{"compound": "In4PN3", "space_group": "P-43m", "method": "HSE06 hybrid DFT", "calculated band gap [eV]": 0.00}
{"compound": "PtSe2", "space_group": "R-3m", "system": "at 0.5 GPa", "method": "r²SCAN+D3(BJ)", "mean atomic volume [Å³/atom]": 22.2, "measured": "PtSe2 (P-3m1) at ambient pressure: volume = 20.18 Å³/atom (diffraction)"}
{"compound": "Sc2PdCu", "space_group": "P4/mmm", "method": "r²SCAN+rVV10", "formation energy from the elements [eV atom⁻¹]": -0.60}
{"compound": "HgMg3S3Te", "space_group": "R3m", "method": "GGA-PBEsol", "formation energy from the elements [eV atom⁻¹]": -1.01}
{"compound": "NbTa2VC2", "space_group": "Pm", "method": "r2SCAN meta-GGA", "mass density [g cm⁻³]": 11.11, "mean nearest-neighbor separation [Å]": 2.121, "unit-cell edge length a [Å]": 4.866, "lattice parameter b [Å]": 3.073, "c-axis length [Å]": 5.295, "lattice parameter β (conventional cell) [deg]": 90.56}
{"compound": "wurtzite magnesium selenide", "space_group": "P63mc", "system": "+1.2% biaxial strain in the (10-10) plane", "method": "DFT-LDA", "mean atomic volume [Å³/atom]": 26.1}
{"compound": "CaSnTe2", "space_group": "P4/mmm", "system": "-1.5% biaxial strain in the (001) plane", "method": "r²SCAN0", "remark": "doubtful", "calculated minimum direct band gap [eV]": 1.144}
{"compound": "AgZr3", "space_group": "P-6m2", "method": "GGA-PBEsol", "DOS within ~0.2 eV of E_F [states/eV per atom]": 1.053, "mean Fermi velocity ⟨v_F⟩ [10⁵ m/s]": 3.288, "polarization-averaged intraband plasma energy [eV]": 4.411, "bare in-plane plasma frequency ω_p,ab [eV]": 4.158, "bare c-axis plasma frequency ω_p,c [eV]": 4.879, "⟨ρλ⟩ (orientational average) [10⁻¹⁶ Ω m²]": 10.97}
{"compound": "CsVTe2", "space_group": "C2/c", "method": "HSE12s", "net magnetization [μB per atom]": 0.50}
{"compound": "Rh2CdHg3", "space_group": "Cmmm", "system": "-3% uniaxial strain along [010]", "method": "HSE06 hybrid DFT", "DOS within ~0.2 eV of E_F [states/eV per atom]": 0.267, "strain energy per atom [meV atom⁻¹]": 4.943, "axial stress under uniaxial loading (tensile positive) [GPa]": -2.657}
{"compound": "Ba2Ag5LaSe5S", "space_group": "Cm", "system": "-0.5% biaxial strain in the (010) plane", "method": "r2SCAN meta-GGA", "unit-cell edge length a [Å]": 14.34, "lattice parameter b [Å]": 4.415, "c-axis length [Å]": 11.53, "mass density [g cm⁻³]": 6.292, "mean nearest-neighbor separation [Å]": 2.733, "min. Ba–1NN distance [Å]": 3.294}
{"compound": "Zr3Ni2Ga", "space_group": "P4/mmm", "method": "PET-OMat-S (machine-learned potential)", "remark": "without LO-TO splitting", "highest Γ-point phonon frequency [cm^-1]": 208}